Calculated properties

With rev-vdW-DF2, we obtain for BrMn2P (R3m) (at 3 GPa) a magnetic moment per atom of 0.48 Bohr magnetons per atom.
Calculations on O6PbSrTi2 (Pmm2) with WC yield a calculated minimum vertical band gap of 2.831 eV.
With PBEsol, we obtain for Al2C3Si2Ta3 (R3m) an atomic volume of 12.8 Å^3/atom.
When Si (Fd-3m) is measured, the volume is 20.02 Å³/atom (diffraction). With rSCAN, we obtain for Si an atomic volume of 20.1 Å^3/atom.
With PBEsol, we obtain for MgZn3O4 (Cm) (-1% uniaxial strain along [001]) a lattice parameter a of 11.80 Å, a lattice constant b of 3.270 Å, a c-axis lattice parameter of 5.553 Å, a calculated density of 4.994 g/cc, a mean nearest-neighbour distance of 1.967 Å and a shortest Mg–X distance (X in the first shell) of 1.958 Å.
With vdW-DF-cx, we obtain for ordered MnSe0.25Te0.75 (Pmm2) ([100], [001] shear strain component = +5.4%) a maximum site-projected spin moment of 3.816 μ_B.
With PBE+D3, we obtain for ordered Cd0.8Hg0.2S (P3m1) (P3m1 configuration, 10% heteroatomic pairs) (remark: doubtful: it includes the strain energy of another functional's geometry) a formation energy per atom of -0.60 eV/atom.
Calculations on HfSe6Zr2 (C2/m) (under uniaxial strain of +0.8% in the [100] direction) with PBE+D3(BJ) yield a maximum distance from Hf to its first-shell neighbors of 2.670 Å and a ⟨ε⊥⟩ of -0.140 %.
Calculations on Cd3ZnPbSeTe4 (C222) (on the lattice of Cd3ZnHgSeTe4) with r²SCAN yield an electron band mass of 0.20 mₑ.
Calculations on Co2FeMn (Cmm2) with optB88-vdW yield an electronic DOS in a window of about ±0.2 eV centered on the Fermi energy of 1.381 states/eV per atom, a spin polarisation near the Fermi level of -17.84 % and a maximum site-projected spin moment of 2.556 μ_B.
Calculations on N8Pb3Si3 (P-6) with PET-OMat-S (machine-learned potential) yield a lowest zone-center optical phonon frequency (negative if imaginary) of -156.5 cm^-1.
With PBEsol, we obtain for In4P3As (Pm) a formation energy per atom of -0.19 eV/atom.
Calculations on Rh2O3(II)-type Ga2O3 (+2.4% biaxial strain parallel to (001)) with PBEsol yield a total energy per atom referenced to zero strain of 12.67 meV per atom and an avg. in-plane stress (+ = tension) of 8.838 GPa.
Calculations on LaLuO6Ti2 (P4/mmm) with PBE yield an atomic volume of 11.9 Å^3/atom.
Calculations on InGaAlN3 (P21) with HSE06 yield a calculated minimum vertical band gap of 2.916 eV.
With PBE, we obtain for Al2GaP3 (P3m1) (remark: without LO-TO splitting) a highest Γ-point phonon frequency of 433 cm^-1.
Calculations on AgGdGe (P-62m) (+0.8% biaxial strain parallel to (0001)) with PBEsol yield a magnetic moment per atom of 2.35 Bohr magnetons per atom.
With PET-OMAD-S (machine-learned potential), we obtain for Si2TaZr (Pmmm) an atomic volume of 16.4 Å^3/atom.
Calculations on AlGaY (Cmcm) with SevenNet-l3i5 (machine-learned potential) (remark: without LO-TO splitting) yield a highest Γ-point phonon frequency of 265 cm^-1.
With PET-OMAD-S (machine-learned potential), we obtain for Mg3N2O8 (P21/c) (under uniaxial strain of -1% in the [001] direction) an atomic volume of 10.4 Å^3/atom.
Measurements on unstrained CdSe (sphalerite, F-43m) find a band gap of 1.7 eV (300 K, direct). Calculations on zinc-blende CdSe (F-43m) (under uniaxial strain of -1% in the [110] direction) with PBE yield a calculated VBM–CBM gap of 0.44 eV.
With optB86b-vdW, we obtain for AlCdInO4 (Imma) (+3% biaxial strain parallel to (001)) an electron band mass of 0.21 mₑ.
Measurements on unstrained ClKO3 (P21/m) find a size of the birefringence of 0.115 (at 589 nm). Measurements on unstrained ClKO3 (monoclinic, P21/m) find a refractive index of 1.409 (at 589 nm, lower of two listed indices). With PBE+D3(BJ), we obtain for high-pressure rhombohedral ClKO3 (same cell size and shape as KO3Br) a mean electronic dielectric constant ε∞ of 2.417, a static refractive index n(0) averaged over directions of 1.555 and a signed birefringence (nε − nω) of -0.125.
As measured, LaLuO3 (perovskite, Pnma) has a static permittivity of 22 (single crystal). With PBEsol, we obtain for LaLuO3 (P3m1) an ε(0) of 21.1.